First-principles data

Co3Al2Si3O12 (Ia-3d, cubic) by vdW-DF-cx → volume 9.4 Å³/atom [measured: volume = 9.40 Å³/atom (diffraction)]
SrSn2Se4 (Fdd2, orthorhombic) by BLYP (remark: it relaxed far from the starting structure) → lattice constant a 22.999 Å, lattice constant b 22.319 Å, lattice constant c 15.162 Å [measured: a = 21.892, b = 21.893, c = 13.547 Å (293 K, diffraction, on the paper's own axes)]
hexagonal MnPtGa (P63/mmc, hexagonal) by PBE+D3 (remark: in its own antiferromagnetic order) → magnetic moment 0.00 μB/atom [measured: saturation moment per atom = 1.1 μB (single crystal, 2 K, SQUID-VSM magnetometry)]
chalcopyrite copper gallium disulfide by r²SCAN0 → highest phonon at Γ with LO-TO splitting 410 cm⁻¹
GdAgGe (P-62m) by vdW-DF-cx → longitudinal speed of sound 4.18 km/s, transverse speed of sound 2.39 km/s, Debye temperature 288 K
AlB2-type lutetium diboride (P6/mmm, hexagonal) by HSEsol → volume 11.0 Å³/atom [measured: volume = 11.26 Å³/atom (diffraction)]
wurtzite cadmium selenide by BLYP → calculated least direct gap 0.32 eV [measured: band gap = 1.74 eV (300 K)]
NaI (Fm-3m) by r²SCAN, corrected for spin-orbit coupling → calculated least direct gap 4.12 eV [measured: band gap = 5.96 eV (from Wannier series limit, n=1 and 2 lines, optical exciton series)]
sillenite-type Bi12GeO20 by HSE06, corrected for spin-orbit coupling → formation energy -1.03 eV/atom
Cu2MgSiS4 (Pmn21) by BEEF-vdW → lattice constant a 7.615 Å, lattice constant b 6.519 Å, lattice constant c 6.257 Å [measured: a = 7.563, b = 6.448, c = 6.179 Å (single crystal, single-crystal X-ray diffraction, on the paper's own axes)]
CsCuZrS3 (Cmcm, orthorhombic), r2SCAN-optimized structure by r²SCAN with its own U and V → calculated band gap 1.44 eV [measured: band gap = 1.42 eV (diffuse reflectance)]
stage-1 rubidium graphite by r2SCAN → cohesive energy 6.91 eV per atom